HSE06 run on Sr2ZnMoN4 in Pmmn, #59 finished: computed energy gap = 2.42 eV
HSE06 run on Fr2CaBr4 in I4/mmm, #139 finished: computed energy gap = 5.33 eV
HSE06 run on RbCd2PuCl8 in P-1, #2 finished: computed energy gap = 3.63 eV
HSE06 run on Cs2IrCl2F4 in I4/mmm finished: computed energy gap = 1.95 eV
HSE06 run on Bi3ScO6 in P21/c, #14 finished: computed energy gap = 3.34 eV
r2SCAN run on AuVSe2 in P63/mmc, #194 finished: computed energy gap = 0.36 eV
HSE06 run on VWF6 in R-3, #148 finished: computed energy gap = 1.20 eV
HSE06 run on β-platinum dioxide finished: computed energy gap = 2.04 eV [experiment: PtO2 (P-3m1): band gap = 1.3 eV (film, optical)]
HSE06 run on CoSeS in Pmn21, #31 finished: computed energy gap = 0.00 eV
HSE06 run on Rb2ErPuTe4 in P2/m, #10 (remark: 4f levels left out) finished: computed energy gap = 1.96 eV
HSE06 run on BaScS2F in P4/mmm finished: computed energy gap = 2.26 eV
HSE06 run on KVAsI6 in P312 finished: computed energy gap = 2.54 eV
HSE06 run on CuMn2O5 in Cc finished: computed energy gap = 1.47 eV
HSE06 run on Ca2MnWO6 in R3, #146 finished: computed energy gap = 3.29 eV
HSE06 run on Ba(O2)3 in C2/c, #15 finished: computed energy gap = 1.24 eV
HSE06 run on Sr2BiMnSe5 in Cmc21, #36 finished: computed energy gap = 0.00 eV
HSE06 run on Sr2NiPt4Ge3 in P-4m2, #115 finished: computed energy gap = 0.00 eV
HSE06 run on CeBN2 in P-1, #2 finished: computed energy gap = 2.13 eV
HSE06 run on NbVS5 in P21/m, #11 finished: computed energy gap = 0.00 eV
HSE06 run on Ti2TeS6 in C2/m, #12 finished: computed energy gap = 0.66 eV
r2SCAN+rVV10 run on NaCdInCl4 in P21/m, #11 finished: computed energy gap = 3.26 eV
HSE06 run on K2LaIO6 in Fm-3m, #225 finished: computed energy gap = 4.34 eV
HSE06 run on rubidium cadmium bromide in Pnma, #62 finished: computed energy gap = 4.09 eV
HSE06 run on BaAg2P4 in Fddd, #70 finished: computed energy gap = 0.00 eV
r2SCAN run on Y13Sc3 in Amm2, #38 finished: computed energy gap = 0.00 eV
HSE06 run on Ba2V3HP6O22 in P-1, #2 finished: computed energy gap = 3.14 eV
HSE06 run on ScPd4Au3 in I4/mmm finished: computed energy gap = 0.00 eV
r2SCAN run on ErWO4Br in P-1, #2 (remark: 4f levels left out) finished: computed energy gap = 2.93 eV
r2SCAN run on Li2Ce2As2O in I4/mmm, #139 finished: computed energy gap = 0.00 eV
HSE06 run on Ni5InSb in P4/mmm, #123 finished: computed energy gap = 0.00 eV
HSE06 run on BaMnO2At in Cmcm, #63 finished: computed energy gap = 3.22 eV
HSE06 run on NaCoIO6 in P312 finished: computed energy gap = 2.95 eV